At the HSE06+D3(BJ) level, an ultrathin sheet of GeAs₂ (Pbam) (number of layers: 2) shows a VBM depth below vacuum of 5.26 eV.
According to DFT (r2SCAN), YRu4As2P10 (P1) has a volumetric mass density of 5.895 g/cc, a ⟨dNN⟩ of 2.365 Å, a lattice parameter along the a axis of 7.034 Å, a cell parameter along the b axis of 7.036 Å, a lattice constant c of 7.038 Å and a mean P–neighbor distance (4 nearest neighbors) of 2.344 Å.
At the hybrid DFT (HSE06) level, a neutral Ge-on-Si antisite (site 5 of 8) in SiGe (R3m) (48-atom cell) shows a calculated maximum bandgap in the neighbourhood of the Fermi energy of 1.013 eV and a calculated energy gap between occupied and unoccupied states of 1.013 eV. Experimentally, Si0.5Ge0.5 (alloy, amorphous) has an optical gap of 1.43 eV (film, hydrogenated a-Si,Ge:H, about 50 at.% Ge, magnetron sputtered, Tauc plot).
According to ωB97X, palladium substituting for silicon (Pd_Si) in chalcopyrite MgSiAs₂ (1 of 16 replaced) (remark: doubtful) has a calculated maximum bandgap in the neighbourhood of the Fermi energy of 4.311 eV and a calculated energy gap between occupied and unoccupied states of 4.311 eV. Experiment gives undoped MgSiAs2 (I-42d) a band gap of 1.83 eV.
According to HSEsol, La₃Y₂ (R3̄m) has a calculated band-gap energy of 0.00 eV.
At the MACE-MPA-0 (machine-learned potential) level, Cr₁₂GaSn₂ (I4/m) shows a Voigt–Reuss–Hill shear modulus of 82.98 GPa, an E_VRH of 213.4 GPa, an elastic stiffness coefficient c11 of 262.9 GPa, an elastic stiffness coefficient c12 of 111.7 GPa, an elastic stiffness coefficient c13 of 117.2 GPa and an elastic stiffness coefficient c33 of 279.5 GPa.
According to DFT (r2SCAN), a neutral tin vacancy (V_Sn) in MnCo₂Sn (P4/mmm) (32-atom host supercell, chemical potentials taken from the elemental phases) has an E_f of 2.66 eV.
At the hybrid DFT (HSE06) level, the Ba₂MgH₆(111) surface (Fm3̄m) (film thickness 18.4 Å) shows a calculated band-gap energy of 3.51 eV.
At the PET-OMat-S (machine-learned potential) level, Pt₅Al (P4/mmm) (remark: without LO-TO splitting) shows a highest phonon wavenumber at q = 0 (without LO–TO splitting) of 337 cm^-1.
According to HSE06+D3, MgCd2Cl6 (C2/m) has a calculated Eg (direct) of 5.319 eV.
According to r2SCAN+rVV10, CrRu₃Al₂ (Cmmm) (remark: doubtful: it includes the strain energy of another functional's geometry) has a formation energy of -0.49 eV/atom.
According to DFT (r2SCAN), a neutral zinc vacancy (V_Zn) in ScZnSn (Pnma) (24 atoms per supercell) has an average outward movement of the atoms coordinating the defect site of -0.036 Å and a displacement d_max of the most displaced host atom of 0.214 Å.
At the DFT (PBEsol) level, a neutral gallium vacancy (V_Ga) (site 5 of 5) in Ga₅Al₂P₇ (R3m) (42-atom host supercell, chemical potentials taken from the elemental phases) shows an E_f of 4.34 eV.
At the hybrid DFT (HSE06) level, the (010) surface of Mg6InGa5 (C2/m) (19.3 Å film) shows a calculated band-gap energy of 0.00 eV.
According to hybrid DFT (HSE06), the IrAl₃(100) surface (P4₂/mnm) (film thickness 9.8 Å) has a calculated band-gap energy of 0.00 eV.
At the SevenNet-0+D3(BJ) (machine-learned potential) level, a neutral zinc-on-hafnium antisite (Zn_Hf) in ordered Hf₀.₅Zr₀.₅Zn (P4/mmm) (32-atom host supercell, chemical potentials taken from the elemental phases) shows an E_f of 0.48 eV.
At the DFT (r2SCAN) level, mercury substituting for indium (Hg_In) in InGa₃Al₂As₆ (P1) (1 of 4 replaced) shows a lattice parameter along the a axis of 4.042 Å, a cell parameter along the b axis of 7.041 Å, a lattice constant c of 10.77 Å, an average nearest-neighbor distance at the 4-coordinate dopant site of 2.588 Å and an atomic volume change ΔΩ/Ω0 of -0.157 %.
According to hybrid DFT (HSE06), a neutral selenium vacancy (V_Se) (next to 2 Hf and 1 Ta) in a sheet of ordered Hf₀.₅Zr₀.₅TaSe₄ (36 atoms per supercell) has a DOS near EF (about ±0.4 eV) of 0.214 states/eV per atom.
At the DFT (PBEsol) level, the PtAs(101̄0) surface (P6₃/mmc) (film thickness 10.1 Å) shows a work function Φ of 4.85 eV.
According to HSE06+D3, a sheet of AsNbO4 (P-1) (2 layers) has a cleavage energy Ecl of 0.19 J m-2.
According to DFT (r2SCAN), the ordered Mg₀.₅Cd₀.₅S₀.₇₅Se₀.₂₅(010) surface (Cm) (film thickness 6.2 Å) has a specific surface energy of 0.52 J m-2.
At the SCAN level, a neutral oxygen interstitial (Oᵢ) in BaBiBO₄ (C2/m) (42-atom host supercell, chemical potentials taken from the elemental phases) (remark: doubtful: it includes the strain energy of another functional's geometry) shows an E_f of 0.50 eV.
At the DFT-LDA level, germanium substituting for copper (Ge_Cu) in η-carbide-type Ti₄Cu₂O (1 of 8 replaced) shows a DOS near EF (about ±0.4 eV) of 0.899 states/eV per atom, a M_tot per cell of 0.009 Bohr magnetons and a maximum site-projected spin moment of 0.001 Bohr magnetons.
According to DFT (PBEsol), tin substituting for antimony (Sn_Sb) (site 1 of 3) in ordered AlAs₀.₅Sb₀.₅ (Cm) (1 of 8 replaced) has a ΔE_sub of 0.42 eV.
According to DFT (PBEsol), the neutral lithium interstitial (Liᵢ) in MgSc₆HfN₈ (C2/m) (48-atom host supercell, chemical potentials taken from the elemental phases) has an E_f of 2.02 eV.
According to DFT (r2SCAN), lutetium substituting for scandium (Lu_Sc) (site 2 of 2) in Y₂Sc₄InN₇ (R3̄m) (1 of 12 replaced) has a lattice parameter along the a axis of 3.299 Å, a lattice constant c of 56.01 Å, an average nearest-neighbor distance at the 6-coordinate dopant site of 2.337 Å and an atomic volume change ΔΩ/Ω0 of 0.756 %.
According to r2SCAN+SOC, La8SbP3Te4 (R-3m) has a DOS near EF (about ±0.4 eV) of 0.418 states/eV per atom.
At the DFT-LDA level, MgAlGaTe₄ (C2) (remark: doubtful: it includes the strain energy of another functional's geometry) shows an energy of mixing ΔE_mix (reference states: MgGa₂Te₄ and MgAl₂Te₄, both in space group I4̄) of 2.414 meV/atom.
At the DFT (r2SCAN) level, a neutral W-on-Ti antisite in Ti2WIn (P4/mmm) (32-atom cell, from the pure elements) shows an E_f of 0.94 eV.
According to DFT (r2SCAN), the Zr₃Rh₂NiGa₃(101̄0) surface (P6̄2m) (film thickness 18.5 Å) has a work function Φ of 3.80 eV.
According to hybrid DFT (HSE06), the ordered CdSe₀.₄Te₀.₆(100) surface (Imm2) (film thickness 9.0 Å) has a calculated band-gap energy of 2.18 eV. Experiment gives bulk CdSe0.4Te0.6 (alloy) a band gap of 1.32 eV (minimum of gap versus composition).
At the OFR2 level, an ultrathin sheet of ordered ZrSe₀.₅Te₁.₅ shows an electron affinity χ of 4.87 eV.